DFT results

tetragonal TiSnPb₂O₆ [P4/mmm] by PBE0 => calculated band gap 4.14 eV
orthorhombic Ge₃SnZr₂O₉ [Cmmm], pressurized to 12 GPa by HSE06@PBE => calculated band gap 2.95 eV
trigonal Bi₂Sn₂Ba [P3̄m1] by LAK => calculated band gap 0.00 eV
tetragonal MnLa₂Ba₂O₆ [I4/mmm] by rSCAN => calculated band gap 0.00 eV
GeSi5N8 [Pm], +1.6% uniaxial strain along [100] by PBE => calculated band gap 3.90 eV
orthorhombic Zn₂CaS₂Te [Imm2] by HSE06@PBE => calculated band gap 1.35 eV
trigonal AlIn₅P₄As₂ [P3m1], -3% (0001) biaxial strain, out-of-plane dimension fixed by HSE06@PBE => calculated band gap 1.29 eV
rhombohedral LaRbS₂ [R3̄m], -2.4% equibiaxial strain in (101̄0) by r2SCAN+D3(BJ)-ATM+SOC => calculated band gap 2.88 eV [observed: LaRbS2 (R-3m): band gap 3.84 eV (doped, band edge in photoluminescence excitation)]
monoclinic AlScY₆N₈ [C2/m] by PBE => calculated band gap 0.16 eV
cubic Al₂ZnO₄ [Fd3̄m], constrained to the ZnGa₂O₄ lattice by PBEsol => calculated band gap 3.29 eV
vacancy-ordered double perovskite Cs2SnBr6 [Fm-3m] by HSEsol => calculated band gap 2.33 eV
monoclinic ordered Sn₀.₁₂₅Si₀.₈₇₅ [Pm] by PBEsol (remark: doubtful: the gap is so narrow that the bands may be crossed or inverted) => calculated band gap 0.08 eV